With HSE12s, we obtain for trigonal Ga<sub>2</sub>ZnAg<sub>2</sub> [P-3m1, no. 164] a computed E<sub>gap</sub> of 0.00 eV.
Calculations on monoclinic CdPbBaO<sub>2</sub>Br<sub>2</sub> [Cm, no. 8] with r2SCAN+rVV10 yield a computed E<sub>gap</sub> of 3.12 eV.
With revTPSS, we obtain for trigonal La<sub>2</sub>BaSe<sub>3</sub> [P-3m1, no. 164] a computed E<sub>gap</sub> of 0.00 eV.
Calculations on monoclinic Al<sub>5</sub>Cu<sub>2</sub>Ru<sub>3</sub> [P2/m, no. 10] with r²SCAN yield a computed E<sub>gap</sub> of 0.00 eV.
With TPSS, we obtain for YScZnIn [F-43m] a computed E<sub>gap</sub> of 0.00 eV.
With r²SCAN, we obtain for Na2PtSe2 [Cmc21] a computed E<sub>gap</sub> of 1.15 eV.
With HSE06, we obtain for VSiC2 [Pmn21] (on the lattice of WSiC2) a computed E<sub>gap</sub> of 0.00 eV.
Calculations on triclinic AlGaCdSe<sub>3</sub>Te [P1, no. 1] with r2SCAN+rVV10+SOC yield a computed E<sub>gap</sub> of 1.98 eV.
With HSE06, we obtain for monoclinic Co<sub>2</sub>MgSr<sub>3</sub>O<sub>6</sub> [C2, no. 5] (remark: not the ground state) a computed E<sub>gap</sub> of 2.63 eV.
Calculations on orthorhombic SnLi<sub>2</sub>S<sub>3</sub> [Imm2, no. 44] with RS-DDH yield a computed E<sub>gap</sub> of 3.09 eV. In the lab, SnLi2S3 (monoclinic, C2/c) shows a band gap of 2.38 eV.
With LDA, we obtain for tetragonal CuZnTeF [P4/nmm, no. 129] a computed E<sub>gap</sub> of 0.00 eV.
Calculations on tetragonal GaFeCo<sub>2</sub> [P4/mmm, no. 123] (lattice parameters set to Co<sub>2</sub>FeAl values) with HSE06 yield a computed E<sub>gap</sub> of 0.00 eV. In the lab, unstrained GaFeCo2 (Fm-3m) shows a band gap of 0 eV (metallic, no gap).
Calculations on rhombohedral Al<sub>3</sub>YO<sub>6</sub> [R-3, no. 148] with r²SCAN yield a computed E<sub>gap</sub> of 5.84 eV.
Calculations on cubic AuCuY<sub>2</sub> [Fm-3m, no. 225] with HISS yield a computed E<sub>gap</sub> of 0.00 eV.
Calculations on hexagonal CrMoWC<sub>3</sub> [P-6, no. 174] with revTPSS yield a computed E<sub>gap</sub> of 0.00 eV.
With r2SCAN+D3(BJ)-ATM, we obtain for Mg2SiGeO6 [C2/m] a computed E<sub>gap</sub> of 4.57 eV.
With PBEsol0, we obtain for tetragonal ordered Mg<sub>0.25</sub>Zn<sub>0.75</sub>Te [P-4m2, no. 115] a computed E<sub>gap</sub> of 2.91 eV. In experiments on Mg0.25Zn0.75Te (alloy, F-43m), the band gap is 2.4 eV (UV-vis-NIR transmittance).
Calculations on tetragonal Al<sub>8</sub>NP<sub>7</sub> [P-4m2, no. 115] (1.5 GPa) with TPSSh yield a computed E<sub>gap</sub> of 1.48 eV.
Calculations on monoclinic V<sub>2</sub>WN [C2/m, no. 12] with PBEsol+DMFT yield a computed E<sub>gap</sub> of 0.00 eV.
Calculations on orthorhombic AlGa<sub>6</sub>AsSb<sub>6</sub> [Imm2, no. 44] (under uniaxial strain of +0.5% in the [100] direction) with SG4 yield a computed E<sub>gap</sub> of 0.27 eV.
With HSE06, we obtain for ZnAl2Se4 [I-42m] (-1% biaxial strain in the (110) plane) a computed E<sub>gap</sub> of 3.02 eV. Experimentally, unstrained ZnAl2Se4 (I-4) has a band gap of 3.52 eV (13 K, optical energy gap).
Calculations on monoclinic In<sub>2</sub>Ag<sub>2</sub>Se<sub>3</sub>S [Pm, no. 6] with HISS (remark: doubtful) yield a computed E<sub>gap</sub> of 0.44 eV.
Calculations on tetragonal SnTiZr<sub>2</sub> [P4/mmm, no. 123] with HISS yield a computed E<sub>gap</sub> of 0.00 eV.
Calculations on SrCa2SSe2 [Immm] with DD-RSH-CAM yield a computed E<sub>gap</sub> of 3.76 eV.